* As4S3Se3, free-standing 2D crystal: PBE0@PBE calculated bandgap 3.14 eV
* cubic carbon (C) (Fd-3m): DFT (r2SCAN) calculated bandgap 4.25 eV; vs expt.: band gap = 5.5 eV (diamond, 300 K)
* tetragonal O6SnSr2Zr (I4/m), constrained to the Sr2ZrPbO6 lattice: DFT (LDA) calculated bandgap 3.67 eV
* TiAl3 (I4/mmm), on the lattice of HfAl3: DFT (PBEsol) calculated bandgap 0.00 eV; vs expt.: unstrained TiAl3 (phase not stated): band gap = 0 eV (metallic, no gap)
* Hf5Pt3Si8 (Pm): LAK calculated bandgap 0.00 eV
* rhombohedral AlAs2Ga (R3m): DFT (PBEsol) calculated bandgap 0.93 eV
* rhombohedral AlGaO3 (R3m): GW (G₀W₀@PBEsol) calculated bandgap 3.89 eV; vs expt.: AlGaO3 (alloy, R-3c): band gap = 6.45 eV (film, XPS energy-loss onset)
* hexagonal Li2Pt (P6/mmm): DFT (LDA) calculated bandgap 0.00 eV
* cubic GeTi (F-43m): DFT (r2SCAN) calculated bandgap 0.43 eV
* HfN (P63/mmc), at 15 GPa: LAK calculated bandgap 0.00 eV; vs expt.: HfN (Fm-3m) at ambient pressure: band gap = 0 eV (a metal, no gap)
* orthorhombic AsB3Sb2 (Imm2), ε_biax = +1.5% in the (001) plane, all other strains zero: HSE06+D3(BJ) calculated bandgap 1.26 eV
* hexagonal MoS4W (P-6m2), ε_biax = +2% in the (0001) plane, all other strains zero: hybrid DFT (HSE06) calculated bandgap 1.04 eV; vs expt.: unstrained MoS4W (alloy, P63/mmc): band gap = 1.4 eV (photoluminescence at ambient conditions)
* orthorhombic Ge3NiY (Cmmm): DFT (PBE) calculated bandgap 0.00 eV; vs expt.: band gap = 0 eV (a metal, no gap)
* GeSn5 (P3m1), -1.5% uniaxial strain along [0001]: DFT (PBEsol) calculated bandgap 0.00 eV
* cubic HgMgZn2 (Fm-3m): DFT (PBEsol) calculated bandgap 0.00 eV
* orthorhombic bismuth oxychloride (BiOCl) (Pnma): HSE06@PBE calculated bandgap 4.04 eV; vs expt.: BiOCl (P4/nmm): band gap = 3.2 eV (approximate value)
* Si3NbC4 (Cmmm): DFT (PBE) calculated bandgap 0.00 eV
* Y2GaAlAs4 (Cm): DFT (PBE) calculated bandgap 0.50 eV
* monoclinic CdS2Zn (Cm), +5.4% shear deformation between [100] and [010]: PBE0@PBE calculated bandgap 3.20 eV
* tetragonal CMoNb (P4/nmm): DFT (PBEsol) calculated bandgap 0.00 eV
* orthorhombic HZO (HfZrO4) (Pmmn): BLYP calculated bandgap 4.17 eV
* orthorhombic Mo2NbS8Ta (Imm2), (010)-plane biaxial strain: +1%: rev-vdW-DF2 calculated bandgap 0.00 eV
* hexagonal lithium iodide: WC calculated bandgap 4.32 eV; vs expt.: LiI (P63mc): optical gap = 6.12 eV (film, exciton spectrum)
* orthorhombic As3Rb2 (Fmmm): DFT (LDA) calculated bandgap 0.24 eV
* Ga4PAsSb2 (R3m): DFT (LDA) calculated bandgap 0.00 eV
* monoclinic PbSSeTe2Zn3 (Cm): DFT (PBEsol) calculated bandgap 0.78 eV
* HfS2Se2Sn, free-standing 2D crystal, in-plane uniaxial ε = -0.8%, ⊥ shortest lattice translation: hybrid DFT (HSE06) calculated bandgap 0.28 eV
* In3ScAl2N6 (P31m), -1.6% uniaxial strain along [11-20]: AM05 calculated bandgap 1.19 eV
* Ga2AlPAs2 (P3m1), -1.2% uniaxial strain along [0001]: PW91 calculated bandgap 0.80 eV
* trigonal CdCl6Ge2 (P-3m1): WC calculated bandgap 2.45 eV
* monoclinic titanium orthosilicate (TiSiO4) (P2), ε_[010] = -2.4%, uniaxial: DFT (PBEsol) calculated bandgap 3.61 eV
* cubic Ge7Si (P-43m): hybrid DFT (HSE06) calculated bandgap 0.69 eV